According to vdW-DF2, C3Mo4 (Cmmm) has a density of states within about 0.2 eV of the Fermi energy of 0.435 states/eV per atom.
According to DFT-r2SCAN, N3NbTiW (Cm) has a formation energy of -1.2 eV per atom.
At the MACE-MPA-0 (machine-learned potential) level, Ag3Ni (Pmmm) (remark: doubtful: it relaxed to a cell whose proportions differ from the given one's by over 8%) shows a mean atomic volume of 16 Å3/atom.
At the DFT-HSE06 level, 4H-SZn ((0001) biaxial strain, ε_∥ = +3.6%, ε_⊥ = 0) shows a calculated E_gap of 3.1 eV. When unstrained SZn (4H, P63mc) is measured, the band gap is 3.85 eV.
According to vdW-DF-C09, rutile SnO2 (P42/mnm) (+4.5% shear strain between [100] and [001]) has an E_strain of 6.257 meV per atom and a shear stress component of 3.467 GPa.
According to r2SCAN+SOC, C3HfNbV (P-3m1) has a mean atomic volume of 11 Å3/atom.
According to DFT-r2SCAN, AlSc2Ti (Fm-3m) (remark: doubtful) has a formation energy of -0.2 eV per atom.
At the TM level, GaMn6Si3Sn2 (Cmmm) (P = 16 GPa) (remark: doubtful) shows a calculated E_gap of 0.0 eV.
At the PBEsol+SOC level, TiV (Cmmm) (in the unit cell of TiNb) shows a calculated E_gap of 0.0 eV.
At the DFT-PBEsol level, CdMg2O4Zn (R3m) (under uniaxial strain of +2% in the [0001] direction) shows a lattice parameter a of 3.050 Å, a c-axis lattice parameter of 31.12 Å, a density of 5.771 g/cm^3, a mean NN distance of 2.155 Å, a shortest bond length from O to its first coordination sphere of 2.115 Å and a first-shell O bond distance (max.) of 2.339 Å.
At the DFT-PBEsol level, L10 FeNi (shear strain of +2.4% between the [001] and [100] directions) shows a net spin moment of 1.6 Bohr magnetons per atom. Experiment gives unstrained Fe0.5Ni0.5 (alloy, Fm-3m) a saturation moment per atom of 1.69 μB (experimental value quoted from Swartzendruber et al.).
At the r2SCAN-L level, Pb2IrO3 (Immm) shows a calculated E_gap of 0.0 eV.
According to PET-OMAD-S (machine-learned potential), PtRh3Cu2Al6 (I4mm) has a formation energy of -0.8 eV per atom.
According to DFT-r2SCAN, AlAs3Ga2 (C222_1) has a lowest zone-center optical phonon frequency (negative if imaginary) of 79.55 cm⁻¹, a lattice thermal conductivity (κ_xx + κ_yy + κ_zz)/3 at 300 K of 31.94 W/(m K) and an average lattice thermal conductivity of the isotopically pure crystal at 300 K of 32.40 W/(m K).
At the PBEsol+D3(BJ) level, Ag3C3N3STe2 (Cm) (remark: doubtful: it includes the strain energy of another functional's geometry) shows a formation energy referenced to the R3m phases of AgCNS and AgCNTe of 3.275 meV per atom.
At the vdW-DF2 level, lonsdaleite-type Sn (remark: without LO-TO splitting) shows a highest Γ-point phonon frequency of 162 cm⁻¹. In experiments on Sn (β-Sn, I41/amd), the highest zone-centre phonon is 126.6 cm⁻¹ (Γ5 mode, zero-pressure value of fit to pressure data, Raman spectroscopy).
At the Stillinger-Weber (force field) level, Cd3Hg2S4Te (Imm2) (P = 1 GPa) shows a mean atomic volume of 26 Å3/atom.
According to rVV10, Te2V (P-6m2) ((0001) biaxial strain, ε_∥ = +2%, ε_⊥ = 0) has a calculated E_gap of 0.0 eV.
At the DFT-PBEsol level, RbScTe2 (P63/mmc) shows a lowest zone-center optical phonon frequency (negative if imaginary) of 32.77 cm⁻¹.
According to r2SCAN+D3(BJ), Al3As4GaIn2P2 (Cm) has a mean atomic volume of 23 Å3/atom.
At the HSE12s level, NbPd3Ta (Cmcm) shows a density of states within about 0.2 eV of the Fermi energy of 0.482 states/eV per atom.
At the r2SCAN+SOC level, Hf5Mo (Cmmm) shows a density of states within about 0.2 eV of the Fermi energy of 0.948 states/eV per atom.
At the DFT-PBEsol level, In3V4 (P6/mmm) (remark: not the ground state; doubtful) shows a formation energy of 0.4 eV per atom.
According to DFT-PBEsol, WRu2Cu (Ama2) has a formation energy of 0.1 eV per atom.
At the DFT-HSE06 level, As5Ga6InSb2 (Imm2) (-2% biaxial strain parallel to (001)) shows a calculated E_gap of 0.6 eV.
According to r2SCAN+rVV10, CoCr2 (Fd-3m) ((111) biaxial strain, ε_∥ = -1.5%, ε_⊥ = 0) (remark: doubtful: the average over energy may be far from the value at the Fermi level itself, and can even change the other way) has a density of states within about 0.2 eV of the Fermi energy of 0.888 states/eV per atom.
At the DFT-r2SCAN level, BSi2Zr6 (P-62m) (in the unit cell of Ti6BSi2) shows a density of states within about 0.2 eV of the Fermi energy of 0.775 states/eV per atom.
At the DFT-r2SCAN level, Bi2N (I4_1/amd) shows a density of 11.16 g/cm^3, a mean NN distance of 2.519 Å, a lattice parameter a of 5.142 Å, a c-axis lattice parameter of 9.723 Å and a mean distance between the bismuth site and the 3 closest atoms of 2.555 Å.
At the DFT-PBEsol level, Ca2HfSb4Zr (P2/m) shows a lowest zone-center optical phonon frequency (negative if imaginary) of 52.93 cm⁻¹.
At the HSE03 level, AuInNiPd (Pmmm) ((001) biaxial strain, ε_∥ = -3%, ε_⊥ = 0) shows a density of states within about 0.2 eV of the Fermi energy of 0.186 states/eV per atom, an E_strain of 32.33 meV per atom and a mean biaxial stress (tension positive) of -12.15 GPa.
At the revTPSS level, NiAs-type PtSn (+0.75% biaxial strain parallel to (0001)) shows a density of states within about 0.2 eV of the Fermi energy of 0.357 states/eV per atom, a mean carrier speed at the Fermi energy of 10.09 10⁵ m/s, an E_strain of 2.023 meV per atom and a mean biaxial stress (tension positive) of 2.029 GPa.
According to DFT-HSE06, ZnSe (Fm-3m) (+1% biaxial strain in the (001) plane) has a mean atomic volume of 19 Å3/atom. As measured, unstrained ZnSe (F-43m) has a volume of 22.76 Å³/atom (diffraction).